Simulation summary

In2AlAs3 (I4/mmm) | DFT-PBEsol | mean atomic volume: 21 Å^3/atom
Ti5FeSn2O (Cm) | SOGGA (remark: doubtful: it includes the strain energy of another functional's geometry) | formation energy from the elements: -0.8 eV/atom
Hf2TiSiO8 (Cmm2), -3% biaxial strain parallel to (001) | WC | calculated minimum direct energy gap: 2.234 eV
Al2Se3 (C2/c) | DFT-r2SCAN | mean atomic volume: 21 Å^3/atom; vs expt.: Al2Se3 (Cc): volume = 24.63 Å³/atom (diffraction)
alpha-TeO2, +2% axial strain in the [001] direction | DFT-HSE06 | a-axis length: 4.852 angstrom | c lattice constant: 7.840 angstrom | density: 5.743 g/cm^3 | average nearest-neighbor distance: 1.869 angstrom | shortest bond length from O to its first coordination sphere: 1.869 angstrom | maximum first-shell O–neighbour separation r_max: 2.110 angstrom; vs expt.: unstrained TeO2 (tetragonal 422, P41212): density = 5990 kg/m³; unstrained TeO2 (α (paratellurite), P41212): a = 4.812, c = 7.616 Å (Guinier X-ray powder diffraction)
W6Ni7 (R-3m), +1.5% biaxial strain parallel to (0001) | WC | DOS within ~0.4 eV of EF: 1.118 states/eV per atom
ZrTaMo2S8 (Pmm2), (010) plane strained biaxially by +2%, remaining dimensions unchanged | DFT-r2SCAN | DOS within ~0.4 eV of EF: 0.492 states/eV per atom
Au2GaPb2 (Cmc2_1), -1.5% axial strain in the [100] direction | DFT-PBEsol | mean atomic volume: 25 Å^3/atom
MnOs6Ga6 (Immm) | DFT-PBEsol (remark: doubtful: it relaxed to a cell whose proportions differ from the given one's by over 8%) | magnetic moment: 0.3 μB/atom
ZrAu2Al (Fm-3m) | DFT-r2SCAN (remark: doubtful) | mean Fermi velocity ⟨vF⟩: 7.205 10⁵ m/s
InAl3BAs5 (R3m) | DFT-r2SCAN | a-axis length: 3.961 angstrom | c lattice constant: 48.99 angstrom | density: 4.350 g/cm^3 | average nearest-neighbor distance: 2.369 angstrom
Fr4CaP2 (R-3m) | r²SCAN+SOC | mean atomic volume: 53 Å^3/atom
antifluorite Be2Si | RPA@r²SCAN | formation energy from the elements: 0.2 eV/atom
PtNiCu2Al6 (P3m1), +0.5% biaxial strain in the (0001) plane | TM | DOS within ~0.2 eV of EF: 0.198 states/eV per atom
CaTcF6 (R-3) | WC (remark: doubtful: the average over energy may be far from the value at the Fermi level itself, and can even change the other way) | DOS within ~0.2 eV of EF: 1.876 states/eV per atom
CoPd (R-3m), under 12 GPa pressure | MEAM (force field) | mean atomic volume: 13 Å^3/atom
C10H6B2F4N4 (C2/m), under 4 GPa pressure | r²SCAN+D3(BJ) | minimum optical phonon frequency ω_min at the Γ point (imaginary modes negative): 98.20 cm^-1
K5CoSeO2 (P4/mmm) | DFT-PBEsol | CBM effective mass: 0.71 m_0
Nb2TaSiGe5 (C2), (001) plane strained biaxially by +2.4%, remaining dimensions unchanged | PET-OMat-S (machine-learned potential) | ΔE vs. the undeformed cell: 17.28 meV atom⁻¹ | mean in-plane stress σ∥ (positive = tensile): 6.749 GPa
Co7Ni (I4/mmm) | DFT-PBEsol (remark: doubtful: it relaxed to a cell whose proportions differ from the given one's by over 8%) | DOS within ~0.2 eV of EF: 1.350 states/eV per atom | spin polarization near EF: -77.99 % | maximum atom-resolved spin moment: 1.733 μB
Bi2CuAgO4 (P-6m2) | DFT-PBEsol | formation energy from the elements: -0.8 eV/atom
LiInGeSe4 (I-4) | DFT-r2SCAN | mean atomic volume: 26 Å^3/atom
SrBi2O6 (P-31m) | GW (G0W0 from r²SCAN) | calculated electronic band gap: 2.9 eV; vs expt.: optical gap = 2.0 eV (diffuse reflectance)
ZrPd2NiSi4 (Pm), +2.25% biaxial strain parallel to (100) | DFT-r2SCAN | maximum first-shell Zr–neighbour separation r_max: 3.268 angstrom | perpendicular strain ε⊥ along the (100) normal: -2.784 %
MgZn2Se3 (I-4m2) | AM05 (remark: doubtful: it includes the strain energy of another functional's geometry) | formation energy from the elements: -0.8 eV/atom
ordered Sr0.5Ca0.5AuGa (P-3m1), -1% axial strain in the [0001] direction | DFT-r2SCAN (remark: doubtful: the k-mesh, or the interpolation on it, may be too coarse) | DOS within ~0.2 eV of EF: 0.526 states/eV per atom
Nb7Sn (I4/mmm), +2.4% biaxial strain parallel to (110) | DFT-PBEsol | DOS within ~0.2 eV of EF: 1.191 states/eV per atom | ΔE vs. the undeformed cell: 12.48 meV atom⁻¹ | mean in-plane stress σ∥ (positive = tensile): 4.312 GPa
RbCdSbCl6 (P312) | DFT-HSE06 | formation energy from the elements: -1.3 eV/atom
La4BiSbSe2 (P2/m) | DFT-HSE06 | mean atomic volume: 32 Å^3/atom
Be4CdTe5 (I-4m2) | DFT-r2SCAN | calculated minimum direct energy gap: 2.170 eV
Hf3Co2Ru2Si5 (Pmm2) | DFT-r2SCAN | density: 8.624 g/cm^3 | average nearest-neighbor distance: 2.385 angstrom | a-axis length: 4.059 angstrom | b-axis length: 7.920 angstrom | c lattice constant: 5.965 angstrom | Ru-site bond length averaged over the 8 nearest neighbours: 2.603 angstrom
1T-TaS2 (P-3m1) | r²SCAN+rVV10 | formation energy from the elements: -1.3 eV/atom; vs expt.: TaS2 (phase not stated): formation enthalpy = -84.6 kcal/mol, or -1.22 eV/atom (298 K)